Simulation summary

crystal & space group & system & method & remark & result & measured \\
\hline
BaSb & P-62m & - & r²SCAN & - & cell volume per atom 43.7 A^3/atom & - \\
Ti2CrN3 & No. 139 & -2.25% biaxial strain in the (001) plane & PBEsol & - & (001) out-of-plane strain 1.080 % & - \\
CaLuSi2 & No. 38 & - & PBEsol & - & electronic DOS in a window of about ±0.2 eV centered on the Fermi energy 0.504 states/eV per atom; Fermi velocity averaged over the Fermi surface 4.111 10⁵ m/s; Hill shear modulus 55.80 GPa; aggregate Young's modulus Y (VRH) 135.1 GPa; VRH Poisson's ratio 0.211; v_L (polycrystal) 5.316 km s⁻¹ & - \\
Y2ZrIr3 & No. 123 & - & LDA & - & calculated band gap 0.00 eV & - \\
LaMnWO6 & No. 9 & - & PBE+U & - & cell volume per atom 13.9 A^3/atom & - \\
HfSnTe4 & P-3m1 & at 8 GPa & HSE12 & - & electronic DOS in a window of about ±0.4 eV centered on the Fermi energy 0.230 states/eV per atom & - \\
Al3N2As & No. 36 & +1.5% biaxial strain in the (001) plane & HSE06 & - & calculated smallest direct gap 2.889 eV; harmonic average of the effective mass of holes over crystal directions 0.925 mₑ; strain energy 5.913 meV atom⁻¹; average in-plane normal stress (+ tensile, − compressive) 4.671 GPa & - \\
WPd7 & No. 139 & at 3 GPa & r²SCAN & - & change in cell volume -1.386 % & - \\
LaPt4In & No. 65 & - & PET-OMat-S (machine-learned potential) & without LO-TO splitting & top zone-centre optical mode 221 cm-1 & - \\
ZnS & P63mc & at 7.5 GPa & r²SCAN & - & cell volume per atom 18.1 A^3/atom & ZnS (16-layer polytype, P63mc) at ambient pressure: volume = 19.78 Å³/atom (diffraction) \\
RuCoCuAl & No. 99 & +1.5% shear strain between [001] and [110] & vdW-DF & - & magnetization M 0.34 μ_B/atom & - \\
LaNi2Ge & No. 63 & - & HSE06 & - & electronic DOS in a window of about ±0.2 eV centered on the Fermi energy 0.546 states/eV per atom & - \\
CuSnSb2 & I-42d & at 3 GPa & r²SCAN & - & calculated band gap 0.00 eV & - \\
Ag2ZnSnSe3Te & No. 8 & - & PBEsol+D3 & doubtful: it includes the strain energy of another functional's geometry & E_f -0.23 eV per atom & - \\
FrK2AgAu2Bi2 & No. 12 & - & HSE06 & - & cell volume per atom 35.0 A^3/atom & - \\
alpha-silicon nitride & - & +3.6% shear strain between [0001] and [11-20] & DD-r2SCANH & - & calculated band gap 7.10 eV & unstrained Si3N4 (P31c): optical gap = 5.6 eV (powder, diffuse reflectance edge) \\
ordered Sr0.5Ca0.5F2 & No. 63 & - & r²SCAN & - & cell volume per atom 17.8 A^3/atom & - \\
MoPb2S4Se2 & No. 164 & - & r2SCAN+rVV10 & doubtful & electronic DOS in a window of about ±0.2 eV centered on the Fermi energy 0.484 states/eV per atom & - \\
yttrium disilicate (Y2Si2O7) & No. 227 & -0.5% uniaxial strain along [110] & PBEsol & doubtful & harmonic average of the effective mass of holes over crystal directions 1.452 mₑ & - \\
ScTl3C3 & No. 194 & - & rev-vdW-DF2 & - & electronic DOS in a window of about ±0.4 eV centered on the Fermi energy 0.236 states/eV per atom & - \\
Al7Sb5As2 & No. 160 & at 3 GPa & HSE06 & - & calculated smallest direct gap 1.259 eV & - \\
Bi3O4I & No. 123 & - & vdW-DF3-opt2 & - & electron effective mass m* 0.21 mₑ & - \\
ZnAl2SnN4 & No. 1 & - & GW (G0W0@HSE06) & - & calculated band gap 2.40 eV & - \\
MnFe5CoGe & P2/m & - & HSE06 & - & magnetization M 2.48 μ_B/atom & - \\